Within PBEsol, Au$_2$AlBSe$_4$ (space group I-4) is found to have a computed minimum vertical band gap of 0.262 eV.
Ta$_4$Co$_3$ (space group P6/mmm) was studied in vdW-DF-C09, where its formation energy from the elements equals -0.23 eV atom⁻¹.
Within r²SCAN, Ni2MgSb (space group Fm-3m) is found to have a cell volume per atom of 14.3 A^3/atom. When it is measured, the volume is 13.84 Å³/atom (diffraction).
Within MVS, Mg$_3$ZnO$_4$ (space group P4/nmm) (-0.75% isotropic strain within the (001) plane) is found to have a computed minimum vertical band gap of 4.735 eV.
Ag$_2$ScPd$_2$ (space group C2/m) was studied in LDA, where its average DOS within approximately ±0.2 eV of the Fermi level equals 0.511 states/eV per atom.
KLi$_2$BiS$_4$ (space group I-42m) was studied in r²SCAN, where its conduction-band effective mass equals 0.65 mₑ.
Within HSE06, Co$_4$Ir$_2$Ni$_3$ (space group C2/m) (remark: doubtful: the cell isn't fully relaxed) is found to have a formation energy from the elements of -0.12 eV atom⁻¹.
Within SG4, Sn$_4$O$_2$F$_2$IBr (space group Cmm2) is found to have an orientationally averaged effective hole mass (harmonic average) of 1.232 mₑ.
InAl$_3$P$_3$As (space group P3m1) was studied in PET-MAD-S 1.6 (machine-learned potential), where its lowest optical phonon frequency at Γ (imaginary shown as negative) equals 57.58 1/cm.
Within BEEF-vdW, Cs$_2$TeN$_2$ (space group R-3m) is found to have a conduction-band effective mass of 1.58 mₑ.
MoPt$_2$Cu (space group P4/mmm) was studied in PET-OMat-S (machine-learned potential), where its compression modulus equals 208 GPa.
Within PBEsol, BaSWO6 (space group P3) is found to have a low-frequency dielectric constant of 14.4.
Within MACE-MPA-0 (machine-learned potential), Zn4SiGeO8 (space group F-43m) is found to have a cell volume per atom of 10.5 A^3/atom.
Ru$_5$Pt (space group P-6m2) was studied in rev-vdW-DF2, where its formation energy from the elements equals 0.01 eV atom⁻¹.
Within HSE12s, Au$_3$Ag (space group Cmmm) is found to have a computed band gap of 0.00 eV.
MgSc$_2$Se (space group R-3m) was studied in PBEsol, where its lowest optical phonon frequency at Γ (imaginary shown as negative) equals 144.9 1/cm, its ρ$_{ab}$ (phonon-limited, 300 K) equals 35.74 μΩ-cm, its c-axis ρ$_e$-ph at 300 K equals 35.44 μΩ-cm, its e-ph coupling constant equals 0.257 and its electronic mean free path at T = 300 K equals 6.016 nm.
Within HISS, PtAl$_6$Si$_2$ (space group P-62m) is found to have an average DOS within approximately ±0.2 eV of the Fermi level of 0.211 states/eV per atom.
Within optPBE-vdW, Zr$_2$ZnN (space group C2/m) is found to have a computed band gap of 0.00 eV.
RuRhGaGe (space group F-43m) (lattice parameters set to RuCoGaGe values) was studied in r²SCAN, where its e-ph coupling constant equals 0.141 and its electronic mean free path at T = 300 K equals 19.07 nm.
Ti$_6$O (space group P-31m) (+1% [11-20] uniaxial strain) was studied in GFN1-xTB (tight binding), where its energy relative to the unstrained structure equals 0.968 meV atom⁻¹ and its uniaxial stress σ (positive in tension) equals 1.559 GPa.
Within MACE-MPA-0 (machine-learned potential), Sn$_2$PbSi$_5$ (space group Cm) is found to have a formation energy from the elements of 0.20 eV atom⁻¹.
Within PET-OMat-S (machine-learned potential), IrSiGe (space group Pmn2$_1$) is found to have a VRH shear modulus G of 66.53 GPa, a Hill-averaged Young's modulus of 173.8 GPa, a frequency of the highest optical mode at Γ in the computed cell of 424.8 1/cm, a mixing enthalpy with respect to Pnnm IrGe$_2$ and Pnnm IrSi$_2$ of -6.704 meV atom⁻¹, a Poisson's ratio (Voigt–Reuss–Hill average) of 0.306 and a polycrystalline longitudinal sound velocity of 4.941 km s⁻¹.
KLiCdSe2 (space group P3m1) was studied in HSE06, where its computed minimum vertical band gap equals 2.067 eV.
potassium cyanide (KCN) (space group Pnma) was studied in r2SCAN+D4, where its cell volume per atom equals 38.9 A^3/atom.